With PW91, we obtain for MnP-type nickel monosilicide (Pnma) (uniaxial strain ∥ [001]: +2.4%) a cell volume per atom of 12.3 A^3/atom. Measurements on unstrained NiSi (Pnma) find a volume of 12.10 Å³/atom (diffraction).

Calculations on Hf3CN2 (P21/m) (-1% biaxial strain in the (001) plane) with BLYP yield a calculated energy gap of 0.00 eV.

With PET-OMat-S (machine-learned potential), we obtain for PbFCl-type zirconium oxide sulfide a lowest optical phonon frequency at Γ (imaginary shown as negative) of 152.7 1/cm.

With DFT (LDA), we obtain for LaYAl4 (F-43m) a D(E) averaged from about 0.2 eV below to about 0.2 eV above E_F of 0.669 states/eV per atom.

Calculations on In3AsSb2 (Cm) (ordered, space group Cm) with DFT-PBE yield a cell volume per atom of 34.1 A^3/atom.

Calculations on ordered SbCl1.5Br1.5 (Pm) with PET-OMat-S (machine-learned potential) (remark: doubtful: it includes the strain energy of another functional's geometry) yield a ΔH_f of -0.86 eV/atom.

With PET-MAD-S 1.6 (machine-learned potential), we obtain for CsRbPb2Cl6 (P4/mmm) (remark: without LO-TO splitting) a highest optical phonon frequency at Γ of 253 1/cm.

With DFT-PBEsol, we obtain for Sr2HfZrO6 (I4/m) a static relative permittivity of 40.7.

With PBE+D3(BJ), we obtain for ordered Hf0.5Zr0.5Cl2F2 (P2) a bulk modulus of 10 GPa.

With SevenNet-0 (machine-learned potential), we obtain for AgPdNi2Si4 (Pm) (remark: doubtful: it relaxed to a cell whose proportions differ from the given one's by over 8%; without LO-TO splitting) a highest optical phonon frequency at Γ of 368 1/cm.

With LAK, we obtain for SrAgSH (P4/nmm) (with the lattice vectors of SrAgSF) an electron effective mass m* of 0.34 m0.

Calculations on ordered Cd0.5Hg0.25Zn0.25S (Cm) with DFT (LDA) yield a harmonic average of the effective mass of holes over crystal directions of 0.545 m0.